Computed values

Task: estimate the PBEsol result for NiPtSi2Ti2 (#160).
Answer: bulk modulus 174 GPa

Q: What does r2SCAN give for Ni3Sb (#139)?
A: The bulk modulus is 188 GPa.

Q: What does EAM (force field) give for WMo2Pt2 (I4mm) (remark: doubtful: it relaxed to a cell whose proportions differ from the given one's by over 8%)?
A: The bulk modulus is 242 GPa.

Q: What does PBEsol give for Co2O6ScTa (#146) (remark: doubtful: the cells may be in different spin or electronic states, so their differences needn't come from the stated change)?
A: The bulk modulus is 188 GPa.

In the lab, MnPRu (P-62m) shows a bulk modulus of 158 GPa (hexagonal Fe2P-type, powder, 300 K, high-pressure synchrotron XRD).
Task: estimate the PBEsol result for MnPRu (#189) (remark: not the ground state).
Answer: bulk modulus 201 GPa

Task: estimate the PET-OMAD-S (machine-learned potential) result for BaNaP (#216).
Answer: bulk modulus 27 GPa

Task: estimate the MACE-MPA-0 (machine-learned potential) result for Co5Cu2Al7 (P4/mmm).
Answer: bulk modulus 170 GPa

Task: estimate the PET-MAD-S 1.6 (machine-learned potential) result for CdPbSSe (#166).
Answer: bulk modulus 61 GPa

Task: estimate the r2SCAN result for Ru4Ni5 (I4/mmm) (on the lattice of Ru4Ir5).
Answer: bulk modulus 84 GPa

Q: What does r2SCAN give for NiPt4RuSi4 (#38)?
A: The bulk modulus is 206 GPa.

Task: estimate the EAM (force field) result for Fe7Pd (#139).
Answer: bulk modulus 177 GPa

Task: estimate the r2SCAN result for Ca2Sn4Sr (#71).
Answer: bulk modulus 38 GPa

Q: What does SevenNet-l3i5 (machine-learned potential) give for ordered Zn0.5Cd0.5Se2 (#14)?
A: The bulk modulus is 53 GPa.

Q: What does PET-MAD-S 1.6 (machine-learned potential) give for BiGe2SbTe5 (#1)?
A: The bulk modulus is 23 GPa.

Q: What does EAM (force field) give for TaW6Al (R-3m)?
A: The bulk modulus is 245 GPa.

Q: What does MACE-MPA-0 (machine-learned potential) give for Fe5Ni6Pd (#65)?
A: The bulk modulus is 183 GPa.

Q: What does PET-OMat-S (machine-learned potential) give for MnFe3 (P63/mmc)?
A: The bulk modulus is 176 GPa.

Q: What does EAM (force field) give for Cu3Ni4W (#139)?
A: The bulk modulus is 149 GPa.

Task: estimate the PET-OMat-S (machine-learned potential) result for ordered Ag2HfSe2.5S0.5 (#6).
Answer: bulk modulus 31 GPa

Task: estimate the PET-OMat-S (machine-learned potential) result for MnNi2Sb (#221).
Answer: bulk modulus 121 GPa

Q: What does PBEsol give for ordered In0.8Al0.2P0.2As0.8 (#44)?
A: The bulk modulus is 61 GPa.

Q: What does PET-OMat-S (machine-learned potential) give for NiPd2 (#164)?
A: The bulk modulus is 170 GPa.

When MgSiO3 (Cmcm) is measured, the bulk modulus is 248 GPa (post-perovskite, zero-pressure value from equation-of-state fit to high-pressure data, laser-heated diamond anvil cell).
Task: estimate the PBEsol result for CaIrO3-type magnesium metasilicate.
Answer: bulk modulus 213 GPa

Task: estimate the PBEsol result for CoFeMnPt (#119) (lattice parameters set to MnFeCoNi values).
Answer: bulk modulus 417 GPa